DFT results

Task: estimate the HSE06@PBE result for Hf3ZrO8 (Amm2).
Answer: calculated widest gap near the Fermi level 6.385 eV and calculated gap between filled and empty levels 6.385 eV

Task: estimate the HSE result for S on the Se site (S_Se) (3-fold site) in trigonal Bi3Te2Se (#156) (25% S substitution).
Answer: calculated widest gap near the Fermi level 0.363 eV and calculated gap between filled and empty levels 0.363 eV

Q: What does HSEsol give for neutral antisite Bi on the Te sublattice (Bi_Te) (site 2 of 7) in trigonal GeBi3SbTe7 (#156) (supercell size: 36 atoms)?
A: The calculated widest gap near the Fermi level is 0.574 eV and the calculated gap between filled and empty levels is 0.000 eV.

Q: What does HSE06@PBE give for Cd3ZnS2Se2 (P3m1)?
A: The calculated widest gap near the Fermi level is 1.544 eV and the calculated gap between filled and empty levels is 1.544 eV.

Q: What does DFT-LDA give for a neutral Hg interstitial (Hg_i) in montroydite (mercury monoxide) (supercell size: 32 atoms)?
A: The calculated widest gap near the Fermi level is 0.548 eV and the calculated gap between filled and empty levels is 0.521 eV.
Experiment gives undoped HgO (Pnma) a band gap of 1.9 eV (powder).

Q: What does HSE06@PBE give for Se on the S site (Se_S) in rhombohedral ordered PbTe0.5S0.5 (#166) (-1.5% biaxial strain in the (0001) plane (cubic {111}), 25% Se substitution)?
A: The calculated widest gap near the Fermi level is 0.631 eV and the calculated gap between filled and empty levels is 0.631 eV.

Q: What does DFT-LDA give for a neutral interstitial H atom (H_i) in orthorhombic AlBN2 (#26) (supercell size: 64 atoms)?
A: The calculated widest gap near the Fermi level is 2.866 eV and the calculated gap between filled and empty levels is 0.599 eV.

Task: estimate the HSE result for N on the O site (N_O) (next to 3 Mg and 3 Zn) in rhombohedral ordered Mg0.5Zn0.5O (#166) (1 out of 16).
Answer: calculated widest gap near the Fermi level 2.418 eV, calculated gap between filled and empty levels 0.000 eV and largest spin moment on one atom 0.461 μB
In the lab, Mg0.5Zn0.5O (alloy) shows a band gap of 4.5 eV (film, metastable solid solution).

Task: estimate the GGA-PBE result for vanadium on the W site in tetragonal ordered W0.5Mo0.5O3 (#99) ((001)-oriented, in-plane biaxial strain of -1.5%, 1 of 4 sites doped).
Answer: calculated widest gap near the Fermi level 0.243 eV and calculated gap between filled and empty levels 0.000 eV

Task: estimate the HSE result for tetragonal lithium aluminium oxide (#92).
Answer: calculated widest gap near the Fermi level 6.488 eV and calculated gap between filled and empty levels 6.488 eV

Task: estimate the r²SCAN result for cinnabar (HgS) (P3221).
Answer: calculated widest gap near the Fermi level 1.701 eV and calculated gap between filled and empty levels 1.701 eV
Experiment gives HgS (P3221) a band gap of 2.1 eV (red HgS).

Q: What does GGA-PBE give for a substitutional Li dopant (Li_C) in a sheet of carbon (3.12% Li substitution) (remark: doubtful: the moment doesn't fit the electron count, so bands are partly filled on this k-mesh)?
A: The calculated widest gap near the Fermi level is 0.424 eV and the calculated gap between filled and empty levels is 0.000 eV.

Task: estimate the GFN1-xTB (tight binding) result for Ta on the W site (Ta_W) in hexagonal ordered W0.5Mo0.5S2 (#187) (1 out of 4).
Answer: calculated widest gap near the Fermi level 0.918 eV and calculated gap between filled and empty levels 0.000 eV
Experimentally, undoped W0.5Mo0.5S2 (alloy, P63/mmc) has a band gap of 1.4 eV (photoluminescence at ambient conditions).

Q: What does HSE03 give for a neutral Ge interstitial (Ge_i) in rhombohedral Mg2TiGeO6 (#146) (supercell size: 40 atoms) (remark: doubtful)?
A: The calculated widest gap near the Fermi level is 2.583 eV.

Q: What does TPSS give for a neutral vacant S site (Va_S) (next to 2 Se) in monoclinic selenium monosulfide (#3) (supercell size: 24 atoms) (remark: doubtful)?
A: The calculated widest gap near the Fermi level is 0.278 eV and the calculated gap between filled and empty levels is 0.278 eV.

Q: What does HSE06@PBE give for Ge substituting for P in PAsO4 (Pnma) (1 in 8)?
A: The calculated widest gap near the Fermi level is 4.535 eV, the calculated gap between filled and empty levels is 1.731 eV, the net spin moment of the cell is 1 μB and the largest spin moment on one atom is 0.412 μB.